Computed values

Crystal & Space group & System & Theory & Computed band gap Eg [eV] & measured \\
\hline
monoclinic Cd₄SnSiO₈ & C2/m, No. 12 & - & HSE06@PBE & 1.81 & - \\
trigonal NbWCN & P3m1, No. 156 & (112̄0)-oriented surface, film thickness 7.3 Å & DFT (PBEsol) & 0.00 & - \\
wurtzite InP & P6₃mc, No. 186 & (101̄0)-oriented surface, film thickness 10.9 Å & HSE06@PBE & 1.54 & InP (P63mc): band gap 1.42 eV (nanostructure, 300 K, photoluminescence) \\
α-cristobalite SiO₂ & - & (001)-oriented surface, film thickness 7.1 Å & HSE06@PBE & 5.43 & bulk SiO2 (phase not stated): band gap 9.0 eV (indirect) \\